Computed values

When LiNiO2 (R-3m) is measured, the formation enthalpy is -593.2 kJ/mol (powder, 298 K, high-temperature oxide melt drop solution calorimetry). PBEsol gives LiNiO2 in Fd-3m (remark: doubtful: it includes the strain energy of another functional's geometry) a formation energy from the elements of -1.3 eV per atom.